Simulation summary

Al2B6N5P3 in P3m1 / r2SCAN / hole mass (harmonic mean over directions) 0.358 m_e
triclinic Al3GaPAs2Sb in #1 / HSE06 / volume 24 Å³ per atom
scheelite-type YVO4, -1% uniaxial strain along [001] / r2SCAN / lattice constant a 5.042 Å / lattice constant c 11.09 Å / density 4.803 g/cm³ / mean distance to the nearest neighbour 1.828 Å / shortest distance from V to its first shell of neighbours 1.722 Å / longest distance from V to its first shell of neighbours 1.722 Å; vs experimental value: unstrained YVO4 (I41/a): a = 5.04, c = 11.24 Å (powder, X-ray diffraction); unstrained YVO4 (zircon, I41/amd): density = 4.23 g/cm³ (single crystal)
InGaAl4P2As4 in Cm, +2% biaxial strain in the (100) plane / HSE06 / theoretical band gap 2.0 eV
α-Sr2CrO4 in I4/mmm / SevenNet-l3i5 (machine-learned potential) / volume 13 Å³ per atom; vs experimental value: Sr2CrO4 (Pna21): volume = 14.80 Å³/atom (diffraction)
monoclinic Ge2BiInTe5 in #8 / r2SCAN0 / theoretical band gap 1.3 eV
triclinic In4AlBi4Sb (indium aluminum bismuth antimonide) in #1 / PBEsol / volume 36 Å³ per atom
rhombohedral CuCrSe2 (copper chromium selenide) in #160, at 15 GPa / MACE-MPA-0 (machine-learned potential) (remark: without LO-TO splitting) / highest zone-center phonon 314 cm⁻¹